GFN1-xTB (tight binding) gives GeSi3 [P-6m2] (+1.5% biaxial strain in the (11-20) plane) an E(ε) − E(0) of 4.998 meV per atom and an average in-plane stress (tensile positive) of 2.315 GPa.
GFN1-xTB (tight binding) predicts that trigonal PtS2 [#164] (-1% biaxial strain parallel to (0001)) has a calculated Eg of 0.00 eV. Experiment gives unstrained PtS2 (P-3m1) a band gap of 0.7 eV (powder, quoted from Hulliger).
PBEsol gives MoCoSi4 [R-3m] a N(E) within ~0.2 eV of EF of 0.419 states/eV per atom.
HSE06 gives trigonal YCu2InO4 [#164] a calculated minimum direct band gap of 2.812 eV.
PET-MAD-S 1.6 (machine-learned potential) gives δ′-NbN [P63/mmc] a volume per atom of 10.7 Å³/atom. Experiment gives NbN (P63/mmc) a volume of 10.55 Å³/atom (diffraction).
PBEsol gives Ba2ScTaO6 [P4/mmm] (on the lattice of Ba2AlTaO6) a mean nearest-neighbour (NN) spacing of 2.113 angstrom and an average distance from the Sc site to its 6 nearest neighbors of 2.022 angstrom.
GFN1-xTB (tight binding) predicts that trigonal GeC [#156] (-1.5% biaxial strain parallel to (0001)) has a directional harmonic mean hole mass ⟨1/mh*⟩⁻¹ of 0.592 m_0, an E(ε) − E(0) of 6.900 meV per atom and an average in-plane stress (tensile positive) of -6.088 GPa.
PBEsol predicts that cubic Ru [#225] (remark: doubtful) has a volume per atom of 13.4 Å³/atom. In experiments on Ru (P63/mmc), the volume is 13.55 Å³/atom (diffraction).
MEAM (force field) gives tetragonal Pt3Fe [#123] a volume per atom of 14.2 Å³/atom. In the lab, Pt3Fe (Pm-3m) shows a volume of 14.42 Å³/atom (diffraction).
PBEsol predicts that RbAlPBr [Cc] (+1% biaxial strain in the (100) plane) has an a of 7.556 angstrom, a unit-cell edge length b of 12.15 angstrom, a unit cell dimension c of 5.962 angstrom, a ρ of 2.945 g/cm3, a mean nearest-neighbour (NN) spacing of 2.657 angstrom and a shortest Rb–neighbor distance in the first coordination shell of 3.513 angstrom.
PBEsol predicts that orthorhombic YScNi2Ga10 [#47] has a N(E) within ~0.4 eV of EF of 0.359 states/eV per atom.
PBEsol gives cubic Ta3SiGe4 [#215] a volume per atom of 23.9 Å³/atom.